DFT results

Calculations on TaZrInAl (space group P4mm) with HSE06 yield an average volume per atom of 19.1 Å^3/atom.
Calculations on CoNi2InSb (space group P-6m2) with PBEsol yield an average volume per atom of 15.1 Å^3/atom.
Calculations on InFe2S2 (space group I4/mmm) with SCAN+rVV10 yield an average volume per atom of 16.9 Å^3/atom.
With PBEsol, we obtain for Al2InNAsP (space group Pc) (superlattice period 2 + 2) an average volume per atom of 19.3 Å^3/atom.
With PBEsol, we obtain for Fe3Co2Ir2Cu (space group P4/mmm) (2 + 2 superlattice) an average volume per atom of 11.9 Å^3/atom.
Calculations on Mg2Si (space group Fm-3m) with PET-OMat-S (machine-learned potential) yield an average volume per atom of 21.5 Å^3/atom. Experimentally, it has a volume of 21.22 Å³/atom (diffraction).
Calculations on Lu (space group P63/mmc) with SevenNet-0 (machine-learned potential) yield an average volume per atom of 29.5 Å^3/atom. When it is measured, the volume is 29.69 Å³/atom (diffraction).
Calculations on A15 IrV3 (space group Pm-3n) with MACE-MPA-0 (machine-learned potential) yield an average volume per atom of 13.4 Å^3/atom. As measured, it has a volume of 13.70 Å³/atom (diffraction).
Calculations on CdZnSn2Te4 (space group P3m1) (superlattice period 1 + 1) with r2SCAN+rVV10 yield an average volume per atom of 34.7 Å^3/atom.
Calculations on SrGeN (space group P4/nmm) with LDA yield an average volume per atom of 17.6 Å^3/atom.
With PBEsol, we obtain for TiHfY6O2 (space group Pmma) (superlattice period 2 + 2) an average volume per atom of 21.2 Å^3/atom.
Calculations on WC-type TaC with MACE-MPA-0 (machine-learned potential) yield an average volume per atom of 11.6 Å^3/atom. As measured, TaC (Fm-3m) has a volume of 11.04 Å³/atom (diffraction).
Calculations on SnAlTi6 (space group P-3m1) (superlattice period 2 + 2) with HSE06 yield an average volume per atom of 17.1 Å^3/atom.
Calculations on Mn (space group Im-3m) with PBEsol yield an average volume per atom of 10.4 Å^3/atom. In the lab, Mn (I-43m) shows a volume of 12.21 Å³/atom (298 K, diffraction).
Calculations on Zr8Rh2FeNi (space group P4212) (2 + 2 superlattice) with r²SCAN yield an average volume per atom of 19.2 Å^3/atom.
Calculations on TaRh (space group P4/mmm) with PBEsol yield an average volume per atom of 15.4 Å^3/atom.
With WC, we obtain for L11 PtCu (space group R-3m) an average volume per atom of 13.6 Å^3/atom.
Calculations on HfTiIr2 (space group P4/mmm) (1 + 1 superlattice) with SevenNet-l3i5 (machine-learned potential) yield an average volume per atom of 16.3 Å^3/atom.
With SOGGA, we obtain for SrYLuH8 (space group Pmmm) (1 + 1 superlattice) an average volume per atom of 13.7 Å^3/atom.
With PBEsol, we obtain for Fe2YLaC4 (space group P1) (superlattice period 2 + 2) (remark: doubtful) an average volume per atom of 12.5 Å^3/atom.
Calculations on NiAs-type AlAs with sX-LDA yield an average volume per atom of 17.3 Å^3/atom. As measured, AlAs (F-43m) has a volume of 22.67 Å³/atom (diffraction).
With r²SCAN, we obtain for SnZnTe2 (space group P-3m1) (superlattice period 3 + 3) an average volume per atom of 27.6 Å^3/atom.
Calculations on W6CrV (space group Pmmm) (superlattice period 1 + 1) with SevenNet-0 (machine-learned potential) yield an average volume per atom of 15.4 Å^3/atom.
Calculations on CaBaSi4 (space group P6/mmm) (superlattice period 1 + 1) with PBEsol yield an average volume per atom of 22.1 Å^3/atom.
Calculations on CaSrRb2AsP (space group Pmm2) (superlattice period 1 + 1) with PET-OMat-S (machine-learned potential) yield an average volume per atom of 36.9 Å^3/atom.
With PBEsol, we obtain for ScAgCuGa (space group F-43m) an average volume per atom of 15.7 Å^3/atom.
Calculations on In2CuAg (space group P-6m2) with HSE12 yield an average volume per atom of 19.5 Å^3/atom.
With PBEsol, we obtain for CoRuIrMgC (space group Pmmm) (superlattice period 1 + 1) an average volume per atom of 12.1 Å^3/atom.
Calculations on GdKSeS (space group P2/m) with PBEsol yield an average volume per atom of 27.2 Å^3/atom.
With PET-OMAD-S (machine-learned potential), we obtain for Ag8InSbBi2 (space group P-4m2) (1 + 1 superlattice) an average volume per atom of 20.3 Å^3/atom.
Calculations on Cu2V5Ta5 (space group Pmmm) (superlattice period 1 + 1) with r²SCAN yield an average volume per atom of 15.2 Å^3/atom.
Calculations on AlTiZrHfN (space group Amm2) (superlattice period 1 + 1) with PET-OMat-S (machine-learned potential) yield an average volume per atom of 16.2 Å^3/atom.